DFT results

Crystal; Symmetry; System; Functional; Result; experiment
SnGe2Si2; R3m; -; PET-OMAD-S (machine-learned potential); energy of formation 0.09 eV per atom; -
B20 CoSi; P213; on the lattice of CoGe; DFT (PBEsol); "shear modulus (Hill average) 79.10 GPa; Young's modulus (Hill average) 191.1 GPa; elastic constant C11 192.9 GPa; elastic constant C12 67.32 GPa; elastic constant C44 92.33 GPa; Poisson's ratio (Hill average) 0.208"; unstrained CoSi (P213): C11 354.3 GPa (single crystal, 6.5 K, sound velocities), C12 133.2 GPa (single crystal, 6.5 K, sound velocities), C44 118.5 GPa (single crystal, 6.5 K, sound velocities)